Computed values

ordered Sn₀.₂Si₀.₄Ge₀.₄ (Cm) by DFT-LDA (remark: doubtful: the gap is so narrow that the bands may be inverted) -> average electron effective mass 0.23 mₑ
ordered WSe₁.₅Te₀.₅ (P3m1), Sb substituting for Se (site 2 of 3), Sb doping level: 16.7% by PBE+D3(BJ) -> calculated ε(lowest unoccupied) − ε(highest occupied) 0.000 eV
AlBN₂ (R3m), (112̄0) surface plane, 5.7 Å slab by DFT (PBE) -> surface energy per unit area 0.64 J m-2
MgCd₂Te₃ (Imm2), (010) surface plane, 6.9 Å slab by HSE06@PBE -> conduction band minimum below the vacuum level 3.48 eV
In₂GaP₂As (Imm2), (100) surface plane, 4.2 Å slab by DFT (PBE) -> ionisation energy 5.34 eV
ordered In₀.₅Ga₀.₅Te (P6̄m2) by MACE-MPA-0+D3(BJ) (machine-learned potential) -> volume per atom 32.3 Å^3/atom
cubic NbC by DFT (PBE) -> volume per atom 11.3 Å^3/atom; vs observed: volume 11.16 Å³/atom (diffraction)
CoWP (Pnma), Re substituting for W, on 1 of 8 sublattice sites by r2SCAN meta-GGA -> length of lattice vector a 5.739 Å, b lattice parameter 3.737 Å, c-axis lattice parameter 6.675 Å, ⟨dNN⟩ (dopant site, 15-fold coordination) 2.741 Å, relative change in volume per atom -0.266 %
willemite-II Si₃N₄ (I4̄3d), C substituting for N, C doping level: 6.25% by r2SCAN0 (remark: doubtful) -> calculated largest energy gap near the Fermi level 3.778 eV; vs observed: undoped Si3N4 (amorphous): band gap 5.0 eV (298 K)
Pb5Se4Te (C2/m), (110) surface, 8.2 Å film by WC -> conduction band minimum below the vacuum level 3.77 eV
ordered InP₀.₅Sb₀.₅ (P3m1), (112̄0) surface plane, 4.4 Å slab by DFT (PBEsol) -> surface energy per unit area 0.38 J m-2
Sr₂TiNbO₆ (I4/m), La substituting for Sr, on 1 of 6 sublattice sites by MACE-MPA-0 (machine-learned potential) -> substitution energy -0.21 eV
ordered GeS₀.₅Se₀.₅ (P2₁/m), two-dimensional crystal, 1-layer-thick film by rev-vdW-DF2 -> conduction band minimum below the vacuum level 3.48 eV
VMoH (Cm) by DFT (PBE) -> formation enthalpy -0.10 eV/atom
CaCu₂Pt₃ (Cmmm) by r2SCAN meta-GGA -> volume per atom 16.7 Å^3/atom
ordered Ga₀.₈Al₀.₂P (Imm2), (100) surface plane, 3.9 Å slab by DFT (PBE) -> surface energy per unit area 0.61 J m-2
Al2Ga2Te2SeS, sheet by PET-OMAD-S+D3(BJ) (machine-learned potential) -> enthalpy of mixing from the two-dimensional end members Al₄Te₂SeS and Ga₄Te₂SeS of the same structure type -19.11 meV atom⁻¹
Ga3P2Sb (P3m1), (11-20) surface, 6.0 Å film by DFT-LDA -> surface energy per unit area 0.78 J m-2
epsilon-Au₃In, (001) surface plane, 10.2 Å slab by DFT-LDA -> density of states N(E) averaged over approximately EF ± 0.2 eV 0.355 states/eV per atom
CdAs2 (I4122), neutral As-on-Cd antisite, 24-atom cell, Cd-rich by DFT-LDA (remark: doubtful: it includes the strain energy of another functional's geometry) -> E_f 1.62 eV
La3Ga (Pm-3m), (111) surface, 14.3 Å film by DFT (PBE) -> surface energy per unit area 0.72 J m-2
NbSTe (R3m), two-dimensional crystal, 1-layer-thick film by rev-vdW-DF2 -> cleaving energy 0.44 J m-2
rhombohedral Sb2Se3 (R-3m), sheet, 2 layers by r2SCAN+D3(BJ) -> conduction band minimum below the vacuum level 4.85 eV; vs observed: Sb2Se3 (Pnma): electron affinity 4.15 eV
Hf₃ZrAl₄N₈ (P3̄m1) by PET-OMat-S (machine-learned potential) -> shear modulus (VRH average) 159.6 GPa, polycrystalline Young's modulus (Hill) 390.1 GPa, C11 484.1 GPa, C12 103.4 GPa, C13 62.85 GPa, C33 693.0 GPa
ordered Ta₀.₆Nb₀.₄C (C2/m) by DFT (PBEsol) -> density of states N(E) averaged over approximately EF ± 0.4 eV 0.331 states/eV per atom
Ga₂NP (P3m1), (112̄0) surface plane, 3.6 Å slab by vdW-DF2 -> conduction band minimum below the vacuum level 3.35 eV
HfTiZr2O8 (I-42m), Nb substituting for Hf, 1 in 5 by DFT (PBEsol) -> substitution energy 3.36 eV
SrCaBr₂Cl₂ (R3m) by LDA (VWN) (remark: doubtful: it includes the strain energy of another functional's geometry) -> energy relative to the composition-weighted average of SrCaCl₄ and SrCaBr₄ in their R3̄m forms 17.09 meV atom⁻¹
ordered Hf₀.₅Ti₁.₅N (Pmn2₁) by DFT (PBEsol) -> density of states N(E) averaged over approximately EF ± 0.4 eV 0.507 states/eV per atom
AgCuS (Cmcm) by HSE06 hybrid DFT -> calculated band gap 1.09 eV; vs observed: AgCuS (room-temperature orthorhombic (beta), Cmc21): band gap 1.25 eV (powder, 300 K, diffuse reflectance)
PtCuAl4 (I422), In substituting for Al, 1 in 16 by DFT-LDA -> substitution energy 0.60 eV
ordered InSb₀.₇₅As₀.₂₅ (P4̄3m), neutral As antisite on the In site, 32-atom cell, μi = μi(pure element) by DFT (PBEsol) -> E_f 1.27 eV